Simulation summary

[vdW-DF3-opt2] Pt3TeSe3 in R3m: ρ = 10.82 g/cm³, formation energy with respect to competing phases = 21 meV atom⁻¹, DOS(E_F) = 0.34 per eV per atom
[r²SCAN+rVV10] indium(II) sulfide (InS) in P6₃mc, #186: volume per atom = 26.3 Å³ per atom; vs measured: InS (Pnnm): volume 23.29 Å³/atom (diffraction)
[r²SCAN] A15 Mo3Ge in Pm-3n, (111) surface: work function φ = 4.14 eV
[TASK] SnTa₂O₆ in P3̄1m, #162: calculated difference between the minimum direct gap and the fundamental gap with the TASK functional = 0.38 eV
[r²SCAN+rVV10] Sr₄BiAsO in I4mm, #107: E_form = -1.81 eV per atom
[r²SCAN+rVV10] V₅SbO₁₅ in P4/n, #85: ρ = 4.14 g/cm³, formation energy with respect to competing phases = 54 meV atom⁻¹, cohesive energy = 5.63 eV per atom
[r²SCAN+rVV10] Tl2Cd3Te4 in Pnma: E_form = -0.43 eV per atom
[r²SCAN+rVV10] Fr4SF2 in Cmmm: modulus of rigidity = 7 GPa, tensile modulus = 19 GPa
[r²SCAN] PrOs2 in Fd-3m, (111) surface: E_surf = 1.52 J m⁻²
[r²SCAN] lutetium(III) phosphate (LuPO₄) in Cmcm, #63: total (electronic + ionic) dielectric constant = 9.5
[HSEsol] CdSc₂O₄ in Pnma, #62: volume per atom = 11.3 Å³ per atom
[HSE06] AlSbSe3 in Cmc21: calculated E_g^dir = 2.06 eV
[r²SCAN] ZnGa₂SnN₄ (112) surface in I4̄, #82 (remark: may be polar): E_surf = 1.92 J m⁻²
[AMSET without the carriers' screening of phonons (r²SCAN's bands fitted to HSE06's, with spin-orbit coupling)] AsTe₂ in P2₁/c, #14, temperature: 900, bands: hse06, carriers: electrons, doping: 19: AMSET thermopower at n = 10¹⁹ cm⁻³ and T = 900 K = -480 μV/K, n-type PF_max at 900 K calculated with AMSET = 15.8 μW/(cm K²), peak n-type thermoelectric power factor S²σ at 900 K along the most favorable axis, from AMSET = 20.9 μW/(cm K²), n-type power factor anisotropy at 900 K (AMSET, best-axis peak over worst-axis value at the same doping) = 2.1, peak n-type ZT at 900 K with an assumed lattice thermal conductivity = 1.06
[r²SCAN+rVV10] KInS₂ in R3̄m, #166: E_form = -1.15 eV per atom
[r²SCAN+rVV10] Ag₂CuAsSe₂S₂ in Pmn2₁, #31: ρ = 5.52 g/cm³, formation energy with respect to competing phases = 70 meV atom⁻¹, cohesive energy = 3.25 eV per atom
[r²SCAN+rVV10] KNaTeS2 in Cmc21: E_form = -0.89 eV per atom
[HSE06] CrKr₂F₁₀ in R3̄m, #166: calculated bandgap = 2.25 eV
[HSE06] NbBO₄ in I4₁/amd, #141: E_form = -2.67 eV per atom
[r²SCAN] zeta′-Au₅Sn: α²F-weighted log-average phonon energy from r2SCAN = 5.9 meV, defect-free London length λ_L with the r2SCAN functional = 37 nm, intrinsic coherence length ξ_0 from r²SCAN = 1093 nm, λ × mean-squared phonon energy = 35 meV²
[r²SCAN] luberoite (Pt₅Se₄): ρ = 12.69 g/cm³, formation energy with respect to competing phases = -39 meV atom⁻¹, cohesive energy = 4.65 eV per atom, DOS(E_F) = 0.31 per eV per atom; vs measured: density 12.79 g/cm³ (luberoite, measured specific gravity, synthetic)
[r²SCAN] Na₃Pd in Pnma, #62: ω_p,mid/ω_p,max (principal values) = 0.94, flat-surface solar absorptance = 30 %, daylight transmittance at a film thickness of 10 nm = 53 %, Q_LSP (−ε′/ε″) at 633 nm = 1.04, optical reflectance for 633 nm light = 65 %, variation of reflectance R with polarisation at 633 nm = 5 points
[Boltzmann equation in r²SCAN+U] paramontroseite vanadium(IV) oxide, temperature: 300: r2SCAN+U average phonon linewidth-to-frequency ratio at room temperature = 2.4 %, κ_C/(κ_P + κ_C) at room temperature (r2SCAN+U phonon BTE) = 3.50 %
[r²SCAN] Cs₉AuO (010) surface in Cmmm, #65: E_surf = 0.06 J m⁻²